Calculated properties

Calculations on C₁₃H₁₀N₂O₂ (P-1, no. 2) with HSE yield a theoretical energy gap of 3.98 eV. Calculations on Hf₂Ni₃Zn (P4mm, no. 99) with r²SCAN yield a lightness (L*) of 74, an a* value of 0.00, a CIE 1976 b* coordinate of -1 and a CIELAB chroma C* of 1. With r²SCAN, we obtain for AgCu₂Pd₃ (P4/mmm, no. 123) a Re εr at 633 nm wavelength of -7.5 and an imaginary part of the relative permittivity at 633 nm of 17. Calculations on P₃SSc₆Se₂ (C2/m, no. 12) with r²SCAN yield a modulus of rigidity (G) of 66.6 GPa, an E-modulus of 162 GPa, a Poisson ratio of 0.22, a crystal density of 3.99 g/cm³, a hydrostatic bulk modulus of 96.2 GPa and a universal elastic anisotropy (AU) of 0.35. Calculations on CuMnNiSe₃ (P2₁/m, no. 11) with r2SCAN+rVV10 yield a dNN(Ni–Se) of 2.32 Å, a dNN(Cu–Se) of 2.40 Å and a dNN(Mn–Se) of 2.46 Å. With r²SCAN, we obtain for Co₂La₂NP₂ (C2/m, no. 12) an average QTAIM atomic volume of La of 20.4 Å3, an average QTAIM atomic volume of Co of 11.6 Å3, an average QTAIM atomic volume of P of 21.2 Å3 and an average QTAIM atomic volume of N of 12.0 Å3. Calculations on Cl₅GaNa₄ (C2/m, no. 12) with r²SCAN yield a dNN(Na–Cl) of 2.79 Å and a dNN(Ga–Cl) of 2.95 Å. Calculations on C₁₂H₁₂I₃N₂Sb (P-1, no. 2) with r²SCAN yield a r2SCAN gap without SOC of 2.35 eV. Calculations on AlIr₄Mg₃ (P4/mmm, no. 123) with r²SCAN yield an absorption cross section per particle volume (C_abs/V) for a small sphere immersed in water, 400 to 700 nm of 24 μm²/μm³ and an absorption cross section per particle volume (C_abs/V) for a small sphere immersed in water, 700 to 1350 nm of 5.1 μm²/μm³. Calculations on NbPd2Zn3 (P4/mmm) with r²SCAN yield a mean Bader charge on niobium atoms of 0.59 e, a mean Bader charge on palladium atoms of -0.49 e and a mean Bader charge on zinc atoms of 0.13 e. With r²SCAN, we obtain for Mg16VAl12 (R3m) an E_f of -0.01 eV per atom. Calculations on Am₂CrO₇Sb (Imma, no. 74) with r2SCAN+U yield a Cr-site Vzz of -2.75 ×10²¹ V/m², an asymmetry parameter of the electric field gradient at Cr of 0.85, a magnitude of CQ(Cr) of 9.98 MHz, a highest ν_NQR(Cr) of 5.56 MHz, a Sb-site Vzz of 11.9 ×10²¹ V/m² and an asymmetry parameter of the electric field gradient at Sb of 0.30. With r²SCAN, we obtain for Mo₅VW₂ (I4/mmm, no. 139) a plasma frequency ωp of 7.59 eV, a Fermi-surface rms average of vF of 8.69 ×10⁵ m/s, an electrical resistivity times electron MFP of 7.79 ×10⁻¹⁶ Ω m², a plasma frequency along the direction where it is lowest of 7.59 eV, a maximum Drude plasma frequency of 7.61 eV and a product of resistivity and electron mean free path along the most favourable axis of 7.77 ×10⁻¹⁶ Ω m². Calculations on LaPd₄Te₂ (P4₂/mnm, no. 136) with r²SCAN yield a cell volume per atom of 20.3 Å³/atom. Calculations on As₃LiO₁₂Ti₂ (R-3c, no. 167) with r²SCAN yield an in-plane (ab) hole effective mass of 1.7 m_0 and a hole mass parallel to the c-axis of 6.6 m_0. With r2SCAN+rVV10 shifted to the HSE06 gap, we obtain for C₅H₅NIBr (P-1, no. 2) a refractive index n (λ → ∞) of 1.90, an optical dielectric constant of 3.62, a refractive index n (λ = 589 nm) of 1.99, an optical birefringence (λ → ∞) of 0.442, a birefringence value (Δn) at λ = 589 nm of 0.508 and an Abbe number of 12. Calculations on Hg2BrCl (I4mm) with r2SCAN+rVV10 yield an in-plane (ab) hole effective mass of 0.72 m_0 and a hole mass parallel to the c-axis of 11 m_0. Calculations on Ba₂CuO₆Os (I4/mmm, no. 139) with r2SCAN+U yield an E_f of -2.03 eV per atom. With r²SCAN, we obtain for B2 ZrCo (Pm-3m) a K0 of 133 GPa. In experiments on ZrCo (Pm-3m), the bulk modulus is 140 GPa (polycrystal, 296 K, ultrasonic). With r2SCAN+rVV10, we obtain for AgBi4Te7 (P-3m1) an electronic density of states at the Fermi level N(EF) of 0.56 per eV per atom. With r2SCAN shifted to the HSE06 gap + spin-orbit coupling, we obtain for NaLiTlSb (F-43m) a refractive index n (λ → ∞) of 6.54, an optical dielectric constant of 42.8, a refractive index n (λ = 589 nm) of 2.29, a direct absorption onset at α = 1 μm⁻¹ of 0.33 eV, a theoretical absorption edge offset above Eg of 0.11 eV and a direct absorption onset at α = 10 μm⁻¹ of 0.74 eV. With r2SCAN+rVV10, we obtain for Te₆TiV₂ (P-1, no. 2) a Te 5p electron count per atom (filled states) of 4.3 and a DOS-weighted average of E − EF over occupied Te 5p states of -2.70 eV. Calculations on Ge₂PdRuSr (I-4m2, no. 119) with r²SCAN yield a resistivity × MFP, worst axis of 23.0 ×10⁻¹⁶ Ω m². With r2SCAN+rVV10, we obtain for BrCdCl (R3m, no. 160) an electron band mass of 0.34 m_0. Calculations on NbBi2 (C2/m) with r2SCAN+rVV10 yield a dNN(Nb–Bi) of 2.93 Å. With r²SCAN, we obtain for O₈RbSbV₂ (Pnma, no. 62) a magnitude of CQ(Sb) of 19.6 MHz and a highest ν_NQR(Sb) of 5.69 MHz. Calculations on CuInZr₂ (I4/mmm, no. 139) with r²SCAN yield a mean interband ε″ (800–2500 nm) of 38. With r²SCAN, we obtain for La₂MgO₆Sn (R-3, no. 148) a magnitude of CQ(Mg) of 2.05 MHz, a highest ν_NQR(Mg) of 0.614 MHz, a Sn-site Vzz of 1.83 ×10²¹ V/m², an asymmetry parameter of the electric field gradient at Sn of 0.00, an O-site Vzz of 3.88 ×10²¹ V/m² and an asymmetry parameter of the electric field gradient at O of 0.59. Calculations on AgCu₂Zr₂ (P4/mbm, no. 127) with r²SCAN yield a lightness (L*) of 75, an a* value of 3, a CIE 1976 b* coordinate of -3 and a CIELAB chroma C* of 4. With r2SCAN+rVV10 shifted to the HSE06 gap, we obtain for α-Br₈Nb₃ a refractive index n (λ → ∞) of 2.70, an optical dielectric constant of 7.29, a refractive index n (λ = 589 nm) of 2.39, an optical birefringence (λ → ∞) of 0.540, a birefringence value (Δn) at λ = 589 nm of 0.049 and a direct absorption onset at α = 1 μm⁻¹ of 1.25 eV. Calculations on Cu₂Te₃Ti (C2/m, no. 12) with r²SCAN yield an Im ε_inter at ħω = 3 eV of 9.7 and an Im ε_inter at ħω = 5 eV of 8.1. With r2SCAN+rVV10, we obtain for CrSnTe₈V₃ (R3m, no. 160) a cell volume per atom of 28.0 Å³/atom.